argutite (germanium(IV) oxide) by revPBE+D3 -> c33 511 GPa, c44 138 GPa, c66 243 GPa; vs expt.: C33 = 599.4 GPa (single crystal, ultrasonics), C44 = 161.5 GPa (single crystal, ultrasonics), C66 = 258.4 GPa (single crystal, ultrasonics)
vacancy-ordered double perovskite Cs2TeBr6 (Fm-3m), on the r2SCAN+rVV10 structure by G0W0@r2SCAN -> computed smallest direct gap 3.69 eV
yttrium iron garnet (Ia-3d, no. 230) by B3LYP -> spin magnetic moment of Fe 3.96 μ_B; vs expt.: ordered moment = 3.75 μB (garnet, for Fe, octahedral (a) site, polarized neutron diffraction)
CsErZnTe3 (Cmcm, no. 63) by PBE+D3 -> average volume per atom 34.6 Å3/atom; vs expt.: volume = 35.01 Å³/atom (153 K, diffraction)
xenotime thulium(III) phosphate by revPBE -> unit-cell parameter a 6.954 angstrom, c 6.014 angstrom; vs expt.: a = 6.847, c = 5.994 Å (zircon)
B1 potassium fluoride by MS2 -> shear modulus of a randomly oriented polycrystal 18.2 GPa, isotropic modulus of elasticity E 46.4 GPa, isotropic Poisson's ratio 0.271, c11 72.1 GPa, c12 14.6 GPa, c13 14.6 GPa; vs expt.: shear modulus = 16 GPa, Young's modulus = 41 GPa, Poisson's ratio = 0.283 (rock salt, 300 K, Hill average of single-crystal constants, ultrasonic pulse), C11 = 67.06 GPa (single crystal, 240 K), C12 = 14.6 GPa (NaCl type, single crystal, 298 K)
cubic sodium chlorate by BLYP -> static k value 5.9; vs expt.: static permittivity = 5.76 (301 K, unclamped, at 1 kHz)
rubidium iron molybdate (P-3m1, no. 164) by r2SCAN+D3 (remark: D3 may have made this false) -> unit-cell parameter a 5.724 angstrom, c 7.626 angstrom; vs expt.: a = 5.69, c = 7.48 Å
V5Ge3 (I4/mcm, no. 140) by HSE06+D3 (remark: in its own antiferromagnetic order) -> total magnetic moment per atom 0.00 μB per atom
titanium trisulphide (P2_1/m, no. 11) by r2SCAN+D3 (remark: without LO-TO splitting) -> highest phonon wavenumber at q = 0 (without LO–TO splitting) 573 cm-1; vs expt.: highest zone-centre phonon = 556 cm⁻¹ (monoclinic, 300 K, Raman spectroscopy)
antifluorite sodium monosulfide by PBE+D3 -> shear modulus of a randomly oriented polycrystal 19.1 GPa, isotropic modulus of elasticity E 47.9 GPa, isotropic Poisson's ratio 0.250, c11 57.6 GPa, c12 19.1 GPa, c13 19.1 GPa; vs expt.: C11 = 81.4 GPa (antifluorite), C12 = 33.4 GPa (antifluorite)
rock-salt sodium fluoride by r2SCAN0 -> shear modulus of a randomly oriented polycrystal 37.0 GPa, isotropic modulus of elasticity E 91.3 GPa, isotropic Poisson's ratio 0.233, c11 124 GPa, c12 23.5 GPa, c13 23.5 GPa; vs expt.: shear modulus = 31 GPa (rocksalt), Young's modulus = 77 GPa (cubic, 293 K, polycrystal average from single-crystal data), Poisson's ratio = 0.24, C11 = 97 GPa (cubic, single crystal, 298 K), C12 = 24.2 GPa (cubic, single crystal, 298 K)
calcite-type gallium orthoborate, structure from r2SCAN relaxation by G0W0@r2SCAN -> computed VBM–CBM gap 7.31 eV
Na2ZnSn2S6 (Fdd2), on the r2SCAN+rVV10 structure by DD-r2SCANH with spin-orbit coupling -> computed VBM–CBM gap 3.56 eV; vs expt.: band gap = 2.71 eV (orthorhombic)
Cs2AgF4 (Cmce, no. 64) by HSEsol -> total magnetic moment per atom 0.14 μB per atom; vs expt.: saturation moment per atom = 0.1286 μB (saturation magnetization)
C (Fd-3m), on the r2SCAN structure by r2SCAN with independent particles and G0W0's gap, at long wavelengths -> refractive index 2.26, n_max − n_min 0.000; vs expt.: refractive index = 2.42 (diamond, average index); C (graphite, P63/mmc): size of the birefringence = 0.5 (single crystal)
trigonal antimony(III) iodide by vdW-DF-cx -> unit-cell parameter a 7.380 angstrom, c 20.507 angstrom; vs expt.: a = 7.5, c = 20.93 Å (DO5)
barium pentatitanate (P2_1/c, no. 14) by BLYP -> average volume per atom 12.6 Å3/atom; vs expt.: volume = 11.77 Å³/atom (diffraction)
Heusler Ni2TaAl by HSE06+D3 -> unit-cell parameter a 5.854 angstrom; vs expt.: a = 5.96 Å
CdO (Fm-3m) by optB86b-vdW (remark: without LO-TO splitting) -> highest phonon wavenumber at q = 0 (without LO–TO splitting) 254 cm-1; vs expt.: highest zone-centre phonon = 262 cm⁻¹ (rocksalt, infrared measurements)
trippkeite (copper(II) metaarsenite) by LAK -> formation energy per atom -1.22 eV per atom
germanium by BEEF-vdW (remark: without LO-TO splitting) -> highest phonon wavenumber at q = 0 (without LO–TO splitting) 270 cm-1; vs expt.: highest zone-centre phonon = 300.5 cm⁻¹ (diamond cubic, 300 K, micro-Raman spectroscopy)
hexagonal lithium iodate by HSEsol -> formation energy per atom -0.94 eV per atom; vs expt.: formation enthalpy = -120.31 kcal/mol (298 K)
delafossite palladium cobalt oxide (R-3m, no. 166) by r2SCAN+D4 -> shear modulus of a randomly oriented polycrystal 97.2 GPa, isotropic modulus of elasticity E 256 GPa, isotropic Poisson's ratio 0.317, c11 357 GPa, c12 134 GPa, c13 142 GPa